DFT results

Compound, Symmetry, experiment, Method, Heat of formation [eV atom⁻¹]
Na2Sn2I3Br3, R3, -, r2SCAN+rVV10, -1.02
potassium rhenium nitride (KReN2), P6_3/mmc, -, DFT (r2SCAN), -0.31
RbInH3, Pm-3m, -, DFT-PBEsol, -0.03
Th2SbAsN2, P-4m2, -, r2SCAN+rVV10, -1.53
Pt3ZnGa8, Pm-3m, -, DFT-PBEsol, -0.44
antimony telluride iodide, R3m, "SbTeI (C2/m): formation enthalpy -55.9 kJ/mol (at 298 K, by electromotive force measurements)", r2SCAN+rVV10, -0.26
lithium copper tantalum sulfide (LiCu2TaS4), P-42m, -, DFT (r2SCAN), -0.93
Rb3Cl2F5, P-3m1, -, DFT (r2SCAN), -2.00
C15 LuCo2, -, -, DFT (r2SCAN), -0.20
technetium rhodium silicide (TcRhSi2), Fm-3m, -, DFT (r2SCAN), -0.61
barium rhodium silicide (BaRhSi3), I4mm, -, DFT (r2SCAN), -0.54
titanium tantalum boride (TiTa2B4), Immm, -, DFT (r2SCAN), -0.97
NaGeI3, R3c, -, r2SCAN+rVV10, -0.73
TaVP, Pnma, -, DFT (r2SCAN), -0.91
D022-TiGa3, I4/mmm, -, DFT (r2SCAN), -0.40
Pb3O2(OH)2, C2/c, -, r2SCAN+rVV10, -1.19